First-principles data

Crystal, Space group, System, Theory, Remark, Result, expt.
orthorhombic Ta5V, "Cmmm, No. 65", "under biaxial strain of +2.25% in the (010) plane, other dimensions fixed", GGA-PBEsol, -, electronic density of states near the Fermi level (within about 0.2 eV) 1.510 states/eV per atom; energy relative to the unstrained structure 23.23 meV per atom; direction-averaged in-plane stress σip (positive for tension) 9.146 GPa, -
CaLaAuCu, F-43m, -, r²SCAN, -, crystallographic density Dx 7.527 g/cm3; avg. NN distance rNN 3.158 Å; a-axis lattice constant 7.293 Å; mean bond length between the Cu site and its 8 nearest neighbours 3.158 Å, -
tetragonal Hf2CrAuC, "P4/mmm, No. 123", under an applied pressure of 4 GPa, r2SCAN+rVV10, -, electronic density of states near the Fermi level (within about 0.2 eV) 0.552 states/eV per atom, -
cubic NiGe (nickel germanide), "P213, No. 198", -, RPA@r2SCAN, -, formation energy -0.08 eV atom⁻¹, -
tetragonal CaCrMnP2, "I-4m2, No. 119", -, GGA-PBEsol, -, electronic density of states near the Fermi level (within about 0.2 eV) 0.576 states/eV per atom; spin polarization P close to the Fermi level -2.19 %; Hill-averaged shear modulus GH 78.80 GPa; modulus of elasticity (Hill average) 189.1 GPa; c11 223.0 GPa; c12 98.86 GPa, -
tetragonal In4AlP4As, "I-4m2, No. 119", under an applied pressure of 1 GPa, r2SCAN+SOC, -, V/N 24.7 Å³ per atom, -
hexagonal AlS (aluminum monosulfide), "P63/mmc, No. 194", -, optPBE-vdW, -, calculated minimum direct energy gap 2.526 eV, -
tetragonal K5AuO2Te, "P4/mmm, No. 123", -, PET-OMAD-S (machine-learned potential), -, "lowest Γ-point phonon frequency excluding acoustic modes (imaginary reported as negative) 59.55 cm-1; κl,avg (300 K) 1.319 W/m·K; κL (⊥ c, 300 K) 1.318 W/m·K; c-axis κ_lat at room temperature 1.321 W/m·K; mean phonon thermal conductivity κph at room temperature, excluding phonon-isotope scattering 1.324 W/m·K", -
ZrCuPdAu, Pmmm, -, MACE-MPA-0 (machine-learned potential), doubtful: it relaxed to a cell whose proportions differ from the given one's by over 8%, formation energy -0.29 eV atom⁻¹, -
tetragonal RhCo3Al4, "P4/mmm, No. 123", -, PET-OMat-S (machine-learned potential), -, formation energy -0.72 eV atom⁻¹, -
tetragonal SrTaNO2, "P4mm, No. 99", in the BaTaNO2 lattice, HSE06, doubtful: two programs disagree under PBEsol, calculated minimum direct energy gap 2.881 eV, unstrained SrTaNO2 (I4/mcm): band gap = 2.1 eV
tetragonal Cs4TlI4Cl, "I4, No. 79", +0.8% uniaxial strain parallel to [100], r²SCAN, -, calculated band-gap energy 4.15 eV, -
rhombohedral Ti2AgAl3, "R-3m, No. 166", -, EAM (force field), doubtful: it relaxed to a cell whose proportions differ from the given one's by over 8%, Hill-averaged shear modulus GH 26.99 GPa; modulus of elasticity (Hill average) 72.96 GPa; c11 113.3 GPa; c12 65.48 GPa; c13 63.70 GPa; c33 126.6 GPa, -
cubic ScCu4Ga, "F-43m, No. 216", -, HSE12s, -, calculated band-gap energy 0.00 eV, -
triclinic NbNi4Ga, "P-1, No. 2", -, r2SCAN+rVV10, -, V/N 12.1 Å³ per atom, -
GaAl2NP2, P3m1, +1% biaxial strain in the (0001) plane, r²SCAN, without LO-TO splitting, highest-frequency Γ mode without LO–TO splitting 595 cm-1, -
hexagonal Zr2N2Se, "P63/mmc, No. 194", (0001) plane strained biaxially by +0.5%, HSE06, -, V/N 15.2 Å³ per atom, -
trigonal Cd3Mg3S2Se4, "P-3m1, No. 164", -, ωB97X, -, calculated band-gap energy 5.76 eV, -
monoclinic Mg2ScPd2, "C2/m, No. 12", -, r2SCAN+SOC, -, V/N 17.6 Å³ per atom, -
monoclinic Cs3RbBr8, "Cm, No. 8", -, GGA-PBEsol, doubtful, directionally averaged hole effective mass (harmonic mean) 0.722 m₀, -
tetragonal K2MgCdAs2, "P-4m2, No. 115", -, PBEsol+D3(BJ), doubtful, directionally averaged hole effective mass (harmonic mean) 0.476 m₀, -
SrO2, Pa-3, -, HSE06, -, formation energy -1.85 eV atom⁻¹, SrO2 (I4/mmm): formation enthalpy = -153.6 kcal/mol (298 K)
monoclinic Al5P2As3, "C2, No. 5", -, r²SCAN, without LO-TO splitting, highest-frequency Γ mode without LO–TO splitting 423 cm-1, -
rhombohedral MgGeS2, "R-3m, No. 166", -, AM05, -, lowest Γ-point phonon frequency excluding acoustic modes (imaginary reported as negative) 77.19 cm-1, -
VCu3, Pm-3m, -, HSE06, doubtful: it includes the strain energy of another functional's geometry, formation energy 0.07 eV atom⁻¹, -
zinc-blende boron phosphide, -, -, WC, -, V/N 11.8 Å³ per atom, volume = 11.68 Å³/atom (diffraction)
Rb2SF4Br2, I4/mmm, on the lattice of Rb2SeF4Br2, SCAN0, -, calculated band-gap energy 2.93 eV, -
Hf3Se4Te2, C2/m, -3% biaxial strain in the (100) plane, r2SCAN+D3(BJ), -, electronic density of states near the Fermi level (within about 0.2 eV) 0.108 states/eV per atom; energy relative to the unstrained structure 12.20 meV per atom; direction-averaged in-plane stress σip (positive for tension) -2.227 GPa, -
orthorhombic SeO2 (selenium dioxide), "Ima2, No. 46", -, GGA-PBEsol, -, crystallographic density Dx 3.679 g/cm3; avg. NN distance rNN 1.687 Å; a-axis lattice constant 6.643 Å; b 13.97 Å; c lattice constant 4.317 Å; average distance from the Se site to its first coordination shell 1.937 Å, "SeO2 (downeyite, P42/mbc): density = 4.161 g/cm³ (X-ray)"
tetragonal Sc3NiIn2, "P4/mmm, No. 123", -, r2SCAN+rVV10, -, magnetic moment 0.10 μB/atom, -
tetragonal ZrRhAl5, "P4/mmm, No. 123", -, PET-OMAD-S (machine-learned potential), -, Hill-averaged shear modulus GH 66.60 GPa; modulus of elasticity (Hill average) 166.1 GPa; c11 204.7 GPa; c12 49.40 GPa; c13 67.93 GPa; c33 207.3 GPa, -
trigonal SrCaNBr, "P-3m1, No. 164", -, PET-OMat-S (machine-learned potential), -, bulk modulus B0 48 GPa, -